Simulation summary

| Compound | Space group | System | experimental value | Method | Remark | Result |
|---|---|---|---|---|---|---|
| monoclinic RuNiGe$_2$(100) slab | #4 | 4.8 Å film | - | PET-OMat-S (machine-learned potential) | - | surface formation energy 1.3 J/m^2 |
| rock salt yttrium monoarsenide(001) slab | - | 5.8 Å film | - | r2SCAN | - | E$_{vac}$ − E$_{VBM}$ 4.0 eV |
| alpha-lithium metagallate(11$\bar{2}$0) slab | #166 | 8.7 Å film | bulk LiGaO2 (orthorhombic, Pna21): band gap = 5.6 eV | HSE06@PBE | - | theoretical band gap E$_g$ 4.3 eV |
| tetragonal LiBeAs | #129 | - | - | PBEsol+D3(BJ) | - | heat of formation -0.5 eV atom⁻¹ |
| NbN (niobium(III) nitride) | - | (10$\bar{1}$0) thin film, about 10 Å thick | - | HSE06 | - | theoretical band gap E$_g$ 0.0 eV |
| orthorhombic TiMoP$_2$(010) slab | #44 | 4.9 Å film | - | LDA | - | theoretical band gap E$_g$ 0.0 eV |
| rhombohedral yttrium oxide fluoride(0001) slab | #166 | 18.8 Å film | bulk YOF (R-3m): band gap = 7.2 eV (powder) | LDA | - | theoretical band gap E$_g$ 4.6 eV |
| orthorhombic Pt$_4$Pd$_2$Si$_3$ | #38 | - | - | r2SCAN | doubtful: it includes the strain energy of another functional's geometry | heat of formation -0.6 eV atom⁻¹ |
| Zr2SiGe | P21/m | (010) surface, 7.7 Å film | - | PBEsol | doubtful: it includes the strain energy of another functional's geometry | surface formation energy 1.9 J/m^2 |
| orthorhombic In$_2$Ga$_5$P$_7$ | #44 | $\mathrm{Hg_{Ga}}$ (site 1 of 3), 20% Hg | - | LDA | - | theoretical largest energy gap near the Fermi level 0.401 eV; theoretical HOMO-LUMO energy gap ΔE$_{HL}$ 0.000 eV |
| ScVGe2Si2 | Amm2 | (010) surface, 3.6 Å film | - | MACE-MPA-0 (machine-learned potential) | - | surface formation energy 1.2 J/m^2 |
| monoclinic Sn$_8$Se$_5$S$_3$ | #8 | - | - | rev-vdW-DF2 | - | theoretical band gap E$_g$ 0.7 eV |